DFT results

c-boron nitride by DFT (PBEsol) → volume 6 Å³/atom; vs experimental value: volume = 5.91 Å³/atom (diffraction)
TiPtSe3Te, P substituting for Te in a sheet, 1 in 6 by DFT (PBEsol) (remark: doubtful) → work function 4.7 eV
monoclinic TiZrHf4N6 in Cm, no. 8, niobium substituting for hafnium (site 1 of 4), 12.5% Nb by r2SCAN meta-GGA → lattice constant a 16.40 Å, lattice constant b 3.172 Å, lattice constant c 5.502 Å, mean distance from the doped site to its 6 nearest neighbours 2.269 Å, change in volume per atom -0.579 %
orthorhombic AuK3Ge4 in Pmmn, no. 59, neutral gold-on-germanium antisite defect (site 2 of 2), 32-atom cell, from the pure elements by DFT (PBEsol) (remark: doubtful) → defect formation energy 1.6 eV
hexagonal SnNi3(0001) surface in P63/mmc, no. 194, 6.4 Å film by PET-MAD-S 1.6 (machine-learned potential) → surface energy 1.6 J/m2
orthorhombic AlPS4 (aluminum thiophosphate) in P222, no. 16, fluorine substituting for sulfur (site 2 of 2), 1 in 16 by PBE+D3(BJ) → lattice constant a 5.783 Å, lattice constant b 5.654 Å, lattice constant c 8.864 Å, mean distance from the doped site to its 2 nearest neighbours 2.370 Å, change in volume per atom -1.379 %
wurtzite gallium phosphide(10-10) surface, 10.0 Å film by PBE+D3 (remark: doubtful: it includes the strain energy of another functional's geometry) → surface energy 0.9 J/m2; vs experimental value: GaP (F-43m): surface energy = 2 J/m² (single crystal, (111) face, indentation bend fracture)
rhombohedral GaInAsSb in R3m, no. 160 by DFT (PBE) → lattice constant a 4.384 Å, lattice constant c 21.46 Å, density 5.315 g/cm³, mean distance to the nearest neighbour 2.589 Å, shortest distance between two atoms 2.492 Å
hexagonal GaInSc4(11-20) surface in P-6m2, no. 187, 7.4 Å film by DFT (PBE) → surface energy 1.2 J/m2
TiS2 in P-3m1, sheet, 2 layers by PBE+D3(BJ) → cleavage energy 0.6 J/m2
rhombohedral KCsBr2 in R-3m, no. 166, neutral potassium monovacancy, 28-atom cell by PBE+D3 → calculated widest gap near the Fermi level 4.528 eV, calculated gap between filled and empty levels 0.000 eV
tetragonal tungsten trioxide in P4/ncc, no. 130, nitrogen substituting for oxygen (next to 1 W), 8.33% N by DFT (PBEsol) → calculated widest gap near the Fermi level 0.381 eV, calculated gap between filled and empty levels 0.000 eV; vs experimental value: undoped WO3 (monoclinic, P21/c): band gap = 2.79 eV (powder, sheet-like crystals with predominant {002} facets)
8H-silicon carbide by rSCAN → calculated widest gap near the Fermi level 2.150 eV, calculated gap between filled and empty levels 2.150 eV; vs experimental value: band gap = 2.8 eV (8-layer polytype, optical)
B3 beryllium sulfide(110) surface, 15.5 Å film by SCAN → calculated band gap 3.3 eV; vs experimental value: bulk BeS (F-43m): band gap = 5.5 eV
NbSSe in P-3m1, sheet, 1 layer by PBE+D3(BJ) → energy of formation -0.9 eV/atom
PtSSe, neutral selenium monovacancy in a sheet, 36-atom cell, from the pure elements by DFT (PBEsol) → defect formation energy 1.8 eV